{"compound": "W2S3Se", "space_group": "P3m1", "method": "GW (G0W0@PBE)", "computed energy gap [eV]": 1.17}
{"compound": "RuNiSi4", "space_group": "R-3m", "system": "at p = 1.5 GPa", "method": "DFT-PBEsol", "unit-cell edge length a [Å]": 3.850, "c-axis length [Å]": 19.32, "D_calc [g/cc]": 5.465, "average nearest-neighbour interatomic distance [Å]": 2.344, "min. Ru–1NN distance [Å]": 2.399, "largest Ru–ligand distance in the first coordination shell [Å]": 2.438}
{"compound": "klockmannite CuSe", "system": "under biaxial strain of +1.6% in the (0001) plane", "measured": "unstrained CuSe (P63/mmc): volume = 19.31 Å³/atom (diffraction)", "method": "DFT-PBEsol", "V/N [A^3/atom]": 19.9}
{"compound": "wurtzite GaN", "space_group": "P63mc", "measured": "band gap = 3.4 eV (2H)", "method": "GW (G0W0@PBE)", "computed energy gap [eV]": 2.62}
{"compound": "NdLaCrGa6", "space_group": "F-43m", "method": "DFT (r2SCAN)", "density of states within about 0.2 eV of the Fermi energy [states/eV per atom]": 0.687, "degree of spin polarisation around EF [%]": 36.69, "maximum atom-resolved spin moment [μB]": 3.034}
{"compound": "SnSe2", "system": "2D sheet, in the SnS2 lattice", "method": "DFT-PBEsol", "average nearest-neighbour interatomic distance [Å]": 2.668, "thickness between the outermost atoms [Å]": 3.282, "mean Se-site bond distance (CN = 3) [Å]": 2.668}
{"compound": "MnFePtCo", "space_group": "P4mm", "method": "TPSS", "V/N [A^3/atom]": 12.9}
{"compound": "Al4AsPSb2", "space_group": "Fmm2", "method": "PET-OMat-S (machine-learned potential)", "polycrystalline P-wave velocity [km s⁻¹]": 5.366, "isotropic aggregate VS [km s⁻¹]": 3.070, "elastic-constant Debye temperature TD [K]": 343.4}
{"compound": "Ba4SrZr5O15", "space_group": "Cmmm", "method": "DFT-PBEsol", "remark": "doubtful: it includes the strain energy of another functional's geometry", "heat of formation [eV atom⁻¹]": -3.52}
{"compound": "LuInGaAlO6", "space_group": "Cm", "system": "+2.4% strain along [010], no Poisson relaxation", "method": "DFT-PBE", "remark": "doubtful", "hole effective mass mh* harmonically averaged over directions [m₀]": 2.463}
{"compound": "Ta2O5", "space_group": "Pmmn", "method": "LAK", "remark": "doubtful: it includes the strain energy of another functional's geometry", "E − E(Pmm2) [meV/atom]": -31.94}
{"compound": "Sn2Si3CGe4", "space_group": "Imm2", "method": "vdW-DF", "density of states within about 0.2 eV of the Fermi energy [states/eV per atom]": 0.105}